Computed values

WMoS4 (space group Cm), two-dimensional (2D) nanosheet, 1L nanosheet | DFT-LDA | computed direct band gap: 1.800 eV; vs measured: bulk WMoS4 (alloy, P63/mmc): smallest direct gap = 1.92 eV (80 K, reflectance)
AlB2P2As (space group Imm2) | GGA-PBE | computed direct band gap: 0.282 eV
Ga2TeSe (space group P63mc), two-dimensional (2D) nanosheet, 1L nanosheet | HSE06@PBE | computed direct band gap: 1.996 eV; vs measured: GaTe0.5Se0.5 (alloy, monoclinic, C2/m): band gap = 1.8 eV (nanostructure, photoluminescence)
Al2PSb (space group P3m1), (11-20) surface, 6.1 Å film | HSE06@PBE | computed direct band gap: 1.414 eV
CdInAlO4 (space group R3m) | GGA-PBE | computed direct band gap: 1.084 eV
beta-Y2Si2O7 (space group C2/m), (110) surface plane, 10.7 Å slab | GGA-PBE | computed direct band gap: 4.324 eV
WSiO4 (space group I41md) | r²SCAN | computed direct band gap: 0.823 eV
hexagonal GaP, (10-10) surface plane, 16.8 Å slab | GGA-PBE | computed direct band gap: 1.483 eV; vs measured: GaP (wurtzite, P63mc): band gap = 2.13 eV (nanostructure, 4 K)
Nb3N5 (space group Cmcm), (001) surface plane, 10.3 Å slab | DFT-LDA | computed direct band gap: 0.890 eV
3C-SiC | HSE06@PBE | computed direct band gap: 5.766 eV; vs measured: smallest direct gap = 6.0 eV (3C, 298 K)
Cd2SeTe (space group P3m1), (11-20) surface, 6.7 Å film | DFT-LDA | computed direct band gap: 1.815 eV
α-PbO2-type SnO2, (001) surface plane, 7.9 Å slab | HSE06@PBE | computed direct band gap: 1.925 eV; vs measured: SnO2 (Pbcn): band gap = 3.74 eV (film, optical transmission)
InSe (space group R3m) | r²SCAN+rVV10 | computed direct band gap: 0.704 eV; vs measured: smallest direct gap = 1.35 eV (rhombohedral)
3R-MoTe2, two-dimensional (2D) nanosheet, 2L | HSE06@PBE | computed direct band gap: 1.530 eV; vs measured: bulk MoTe2 (P63/mmc): smallest direct gap = 1.06 eV (spectroscopic ellipsometry)
TiSnS4 (space group P2/m), sheet, 1 layer | r²SCAN | computed direct band gap: 0.991 eV
InGaN2 (space group Pmc21), (010) surface, 17.5 Å film | HSE06@PBE | computed direct band gap: 1.445 eV; vs measured: In0.5Ga0.5N (alloy, wurtzite, P63mc): band gap = 1.75 eV (film, 295 K, optical absorption)
NbN (space group I41md) | GGA-PBE | computed direct band gap: 0.652 eV
MgBeO2 (space group P3m1), (11-20) surface, 13.5 Å film | HSE06@PBE | computed direct band gap: 5.039 eV
Sc2InN3 (space group P-3m1) | HSE | computed direct band gap: 3.350 eV
CdSb (space group Pbca), (010) surface plane, 8.3 Å slab | GGA-PBEsol | computed direct band gap: 0.888 eV
CsKTe3 (space group Cmc21), (110) surface plane, 6.9 Å slab | GGA-PBE | computed direct band gap: 1.096 eV
monoclinic GaAlO3 | HSE06@PBE | computed direct band gap: 5.133 eV; vs measured: GaAlO3 (alloy, R-3c): band gap = 6.45 eV (film, XPS energy-loss onset)
MgZn2S3 (space group R3m), (11-20) surface plane, 5.8 Å slab | HSEsol | computed direct band gap: 4.016 eV
InGa2Al2Sb5 (space group R3m) | r²SCAN0+D4 | computed direct band gap: 1.706 eV
BN (space group P-6m2) | HSE | computed direct band gap: 5.844 eV; vs measured: BN (hexagonal (h-BN), P63/mmc): smallest direct gap = 6.45 eV (film, doped, 300 K, photocurrent excitation spectroscopy)
Zn5S4Se (space group Cm), (010) surface plane, 7.7 Å slab | GLLB-SC | computed direct band gap: 4.136 eV
AlPO4 (space group P21) | r²SCAN | computed direct band gap: 6.166 eV
cuprite (Cu2O), (111) surface plane, 7.5 Å slab | HSE | computed direct band gap: 1.929 eV; vs measured: bulk Cu2O (cuprite, Pn-3m): band gap = 2.17 eV
HfTiO4 (space group I-4m2), (100) surface plane, 9.7 Å slab | HSE | computed direct band gap: 4.139 eV
GaAlSb2 (space group P3m1), (11-20) surface plane, 6.6 Å slab | PBE0@PBE | computed direct band gap: 2.139 eV
Ga4AlP5 (space group Imm2), (100) surface plane, 3.9 Å slab | r²SCAN+D3(BJ) | computed direct band gap: 2.247 eV
AlN (space group F-43m), (110) surface plane, 4.7 Å slab | HSE06@PBE | computed direct band gap: 3.464 eV; vs measured: AlN (F-43m): smallest direct gap = 5.93 eV (film, spectroscopic ellipsometry)